Task: estimate the r2SCAN + spin-orbit coupling result for Hf3Ni3Sb4 (I-43d).
Answer: valence-band spin-splitting energy 65 meV and conduction band spin-splitting energy 0.00 meV

Q: What does r²SCAN give for BaSn (#63)?
A: The number of electrons in occupied 5p states per Ba atom is 6.0, the occupied Ba 5p band center relative to the Fermi level is -14.37 eV, the number of electrons in occupied 5s states per Sn atom is 1.6, the occupied Sn 5s band center relative to the Fermi level is -7.20 eV, the number of electrons in occupied 5p states per Sn atom is 3.6 and the occupied Sn 5p band center relative to the Fermi level is -1.92 eV.

Q: What does r2SCAN+rVV10 give for K4Au2IBr (#10)?
A: The effective mass of electrons is 0.52 m_e.

Task: estimate the r2SCAN+rVV10 result for Ba6Te3Se2S (#12).
Answer: number of electrons in occupied 5p states per Ba atom 6.0, Ba 5p-band center vs. VBM (occupied states) -12.39 eV, number of electrons in occupied 5s states per Te atom 1.8, Te 5s-band center vs. VBM (occupied states) -9.15 eV, number of electrons in occupied 5p states per Te atom 5.4 and Te 5p-band center vs. VBM (occupied states) -0.84 eV

Task: estimate the r²SCAN result for LaCoNi4 (#65).
Answer: mean atomic volume 14.2 Å³/atom

Q: What does r²SCAN give for Mn2PtCu (I-4m2)?
A: The density of states at the Fermi level with spin-orbit coupling is 0.38 per eV per atom and the cohesive energy including spin-orbit coupling is 4.32 eV atom⁻¹.

Q: What does r²SCAN give for Nb3CoB7 (#63)?
A: The niobium 4d density of states at the Fermi energy per eV per niobium atom is 0.67, the cobalt 3d density of states at the Fermi energy per eV per cobalt atom is 1.00 and the boron 2p density of states at the Fermi energy per eV per boron atom is 0.13.

Task: estimate the r²SCAN result for PtCd2Ga (P63/mmc).
Answer: absorption cross section per particle volume (C_abs/V) for a small sphere immersed in water, 400 to 700 nm 13 μm²/μm³ and absorption cross section per particle volume (C_abs/V) for a small sphere immersed in water, 700 to 1350 nm 4.5 μm²/μm³

Task: estimate the r²SCAN result for LiCu3TiSe4 (P-43m).
Answer: avg. Bader charge (Li) 0.89 e, avg. Bader charge (Cu) 0.36 e, avg. Bader charge (Ti) 1.59 e and avg. Bader charge (Se) -0.89 e

Task: estimate the r²SCAN result for Nb2V3Ge (#194).
Answer: V–V nearest-neighbor distance 2.39 angstrom, nearest-neighbour V–Ge distance 2.59 angstrom and nearest-neighbour Nb–Ge distance 2.90 angstrom

Task: estimate the r2SCAN+rVV10 result for Rb3K2AgI6 (#12).
Answer: principal component of the electric field gradient at the potassium site 0.64 ×10²¹ V/m², EFG asymmetry parameter η at the K site 0.08, unsigned quadrupole coupling constant (QCC) of K 0.933 MHz, highest-frequency K NQR line 0.467 MHz, principal component of the electric field gradient at the silver site 0.61 ×10²¹ V/m² and EFG asymmetry parameter η at the Ag site 0.40

Q: What does r²SCAN give for NaEuSiO4 (#62)?
A: The avg. Bader charge (Na) is 0.88 e, the avg. Bader charge (Eu) is 2.16 e, the avg. Bader charge (Si) is 3.30 e and the avg. Bader charge (O) is -1.58 e.

Task: estimate the r²SCAN result for Zr3RhGa3Ge2 (#189).
Answer: unsigned quadrupole coupling constant (QCC) of Ge 44.8 MHz and highest-frequency Ge NQR line 7.47 MHz

Task: estimate the r²SCAN result for Ba4MgAg3 (#25).
Answer: Re εr at 633 nm wavelength -6.4 and absorptive part ε2 of the complex permittivity for 633 nm light 7.5

Q: What does r2SCAN+U give for MnP2O7 (#14)?
A: The calculated direct band gap is 1.85 eV.

Q: What does r²SCAN give for farringtonite Mg3(PO4)2 (P21/c)?
A: The elastic constant C46 is -2.3 GPa.

Task: estimate the r²SCAN result for TbNi4B (#191).
Answer: hyperbolic spectral bandwidth Δ(ħω) 0.00 eV and average interband dielectric loss factor ε″ over the 800–2500 nm band 46

Q: What does r2SCAN+rVV10 give for Ge3Te2Se (#156)?
A: The K0 is 39 GPa.

Task: estimate the r2SCAN+rVV10 result for Au2BiTe (#166).
Answer: number of electrons in occupied 5d states per Au atom 9.6, occupied Au 5d band center relative to the Fermi level -4.57 eV, number of electrons in occupied 6s states per Bi atom 1.9, occupied Bi 6s band center relative to the Fermi level -11.06 eV, number of electrons in occupied 6p states per Bi atom 3.2 and occupied Bi 6p band center relative to the Fermi level -3.37 eV

Q: What does r²SCAN give for TaMnRu2 (#123)?
A: The nearest-neighbour Mn–Ru distance is 2.67 angstrom and the nearest-neighbour Ta–Ru distance is 2.67 angstrom.

Q: What does r²SCAN give for SrAu2Sn2 (#129)?
A: The Fermi-level density of states is 0.36 per eV per atom.

Task: estimate the r2SCAN+rVV10 result for Ba2Cu2USe5 (#12).
Answer: unsigned quadrupole coupling constant (QCC) of Cu 9.70 MHz and highest-frequency Cu NQR line 4.90 MHz

Q: What does r2SCAN+rVV10 give for Y6Te5Se (#12)?
A: The occupied Se 4p band center relative to the Fermi level is -5.48 eV.

Q: What does r2SCAN+rVV10 give for In(SeH)Se (#7)?
A: The electron effective mass in a direction tilted 15 degrees from the perpendicular to the ab plane is 0.18 m_e, the electron effective mass along [010] is 0.19 m_e and the electron effective mass at 15° from the a axis is 0.21 m_e.

Task: estimate the r²SCAN result for Y3Sc7 (#12).
Answer: elastic constant C11 94.5 GPa, elastic constant C12 30.5 GPa, elastic constant C13 18.1 GPa, elastic constant C22 76.3 GPa, elastic constant C23 36.0 GPa and elastic constant C33 91.9 GPa

Task: estimate the r2SCAN+rVV10 result for AuAlAt4 (#82).
Answer: formation enthalpy -0.27 eV atom⁻¹

Q: What does r²SCAN give for Sr2NiAgSn4 (#38)?
A: The avg. Bader charge (Sr) is 1.40 e, the avg. Bader charge (Ni) is -0.57 e, the avg. Bader charge (Ag) is -0.66 e and the avg. Bader charge (Sn) is -0.39 e.

Q: What does r²SCAN give for BiGaCrO6 (#102)?
A: The avg. Bader charge (Bi) is 2.63 e, the avg. Bader charge (Ga) is 2.05 e, the avg. Bader charge (Cr) is 2.12 e and the avg. Bader charge (O) is -1.13 e.

Task: estimate the r²SCAN result for LiGd2RuO6 (#14).
Answer: effective mass of electrons 4.00 m_e

Q: What does HSE06 give for CsTe2O6 (Fd-3m)?
A: The calculated energy gap is 0.00 eV.
When CsTe2O6 (R-3m) is measured, the band gap is 1.36 eV (powder, diffuse reflectance).

Task: estimate the r²SCAN result for PbTiTeO6 (#163).
Answer: number of electrons in occupied 5s states per Te atom 0.7, Te 5s-band center vs. VBM (occupied states) -9.91 eV, number of electrons in occupied 5p states per Te atom 1.2, Te 5p-band center vs. VBM (occupied states) -5.96 eV, number of electrons in occupied 2p states per O atom 4.9 and O 2p-band center vs. VBM (occupied states) -3.14 eV

Task: estimate the r2SCAN+U result for SrInPuCl6 (P-31c).
Answer: avg. Bader charge (Sr) 1.64 e, avg. Bader charge (In) 0.85 e, avg. Bader charge (Pu) 2.07 e and avg. Bader charge (Cl) -0.76 e